Simulation summary

| Formula | Symmetry | Functional | Volume [Å³ per atom] | expt. |
|---|---|---|---|---|
| Sr2InAu3Ge4 | P-4m2, tetragonal | PET-OMAD-S (machine-learned potential) | 21.6 | - |
| CdHg3Ge2Te8 | C2, monoclinic | r2SCAN | 35.3 | - |
| FeCo3N4 | P-43m | PBEsol | 9.2 | - |
| CaSr3Pd | Fmm2, orthorhombic | MACE-MPA-0 (machine-learned potential) | 44.3 | - |
| La3AgO6 | P2/m, monoclinic | PBEsol | 15.1 | - |
| D024 TiPd3 | P63/mmc, hexagonal | SevenNet-l3i5 (machine-learned potential) | 15.2 | TiPd3 (Pm-3m): volume 13.94 Å³/atom (diffraction) |
| Cu2CdGeSSe3 | Cm, monoclinic | r2SCAN | 22.2 | - |
| YAgSeTe | C2/m | r2SCAN | 27.3 | - |
| SrLa2Mg3Pd6Hg3 | F222, orthorhombic | r2SCAN | 21.8 | - |
| Mg2Cd2S3Te | P3m1, trigonal | r2SCAN+D3(BJ) | 25.9 | - |
| Cs3RbBr4F4 | Amm2, orthorhombic | HSE06 | 30.8 | - |
| ZrSe | Cmcm, orthorhombic | r2SCAN | 20.0 | - |
| BaSr | I41/amd, tetragonal | WC | 51.5 | - |
| Mg2BN2Br | C2/c, monoclinic | HSE06 | 15.5 | - |
| HgSnS | P21/m | PBEsol | 26.0 | - |
| Ni2ZrGe2 | P4/nmm, tetragonal | r2SCAN+rVV10 | 14.5 | - |